compound & space group & functional & remark & net magnetic moment [μB/atom] & experiment \\
\hline
Cr$_{2}$SiO$_{4}$ & Fddd, No. 70 & rev-vdW-DF2 & in its own antiferromagnetic order & 0.0 & - \\
B2 TiCo & Pm$\bar{3}$m, No. 221 & optB86b-vdW & - & 0.4 & - \\
Heusler Co$_{2}$VGa & - & HSE06 & - & 0.3 & saturation moment per atom = 0.48 μB \\
9R-BaRuO3 & R-3m & vdW-DF-cx & - & 0.0 & BaRuO3 (3C cubic perovskite, Pm-3m): saturation moment per atom = 0.16 μB \\
K$_{6}$Yb$_{3}$P$_{5}$S$_{20}$ & C2/c, No. 15 & revPBE & - & 0.1 & - \\
GdVO$_{4}$ & I4$_{1}$/amd, No. 141 & r2SCANh & in its own antiferromagnetic order & 0.0 & - \\
thulium nickel borocarbide & I4/mmm, No. 139 & revPBE & 4f moments left out & 0.0 & - \\
LuMnO$_{3}$ & P6$_{3}$cm, No. 185 & MS2 & in its own antiferromagnetic order & 0.0 & - \\
rhombohedral TiF$_{3}$ & - & r2SCAN-L & in its own antiferromagnetic order & 0.0 & - \\
rock salt CeS & - & r2SCAN+rVV10 & in its own antiferromagnetic order & 0.0 & - \\
B2 HoRh & - & optB86b-vdW & 4f moments left out & 0.0 & - \\
fluorite-type LaH$_{2}$ & - & vdW-DF3-opt2 & - & 0.0 & - \\
Mo$_{2}$S$_{3}$ & P2$_{1}$/m, No. 11 & PBE & - & 0.0 & - \\
orthoferrite SmFeO$_{3}$ & - & PBE & in its own antiferromagnetic order; 4f moments left out & 0.0 & saturation moment per atom = 0.0082 μB (orthoferrite, in a saturating field, weak ferromagnetic moment of canted antiferromagnet) \\
Co$_{3}$Al$_{2}$Si$_{3}$O$_{12}$ garnet & - & PBE & in its own antiferromagnetic order & 0.0 & - \\
wakefieldite (CeVO$_{4}$) & - & PBE & - & 0.2 & - \\
lacunar spinel GaNb$_{4}$S$_{8}$ & - & rev-vdW-DF2 & - & 0.0 & - \\
EuVO4 & I41/amd & revPBE+D3 & - & 1.0 & - \\
B2 RuGa & Pm-3m & MS2 & - & 0.0 & - \\
CuHg(SeO$_{3}$)$_{2}$ & P2$_{1}$/c, No. 14 & r2SCANh & in its own antiferromagnetic order & 0.0 & - \\
lacunar spinel GaV4Se8 & F-43m & r²SCAN & - & 0.4 & GaV4Se8 (rhombohedral distorted lacunar spinel, R3m): saturation moment per atom = 0.06538 μB (1.8 K, SQUID magnetometry) \\
EuRu4Sb12 & Im-3 & r2SCAN+D4 & - & 0.4 & saturation moment per atom = 0.3647 μB (polycrystal, 2.1 K, magnetisation) \\
ThMn12-type TiBe$_{12}$ & - & HSE06+D3 & - & 0.0 & - \\
FePS$_{3}$ & C2/m, No. 12 & r2SCAN0 & - & 0.8 & - \\
rutile MnF2 & P42/mnm & PBE & in its own antiferromagnetic order & 0.0 & - \\
awaruite (FeNi$_{3}$) & - & vdW-DF2 & - & 1.2 & saturation moment per atom = 1.2 μB (Cu3Au type, ordered, approximate) \\
TaCl$_{3}$ & C2/m, No. 12 & r2SCAN0 & - & 0.0 & - \\
Sc$_{5}$Ga$_{3}$ & P6$_{3}$/mcm, No. 193 & LAK & - & 0.0 & - \\
Ti$_{5}$Ge$_{3}$ & P6$_{3}$/mcm, No. 193 & revPBE+D3 & - & 0.0 & - \\
bcc Fe & Im$\bar{3}$m, No. 229 & rev-vdW-DF2 & - & 2.1 & saturation moment per atom = 2.219 μB (0 K) \\
Heusler Ru$_{2}$MnGe & - & rVV10 & in its own antiferromagnetic order & 0.0 & - \\
Sr2YbNbO6 & P21/c & PBE0 & in its own antiferromagnetic order & 0.0 & - \\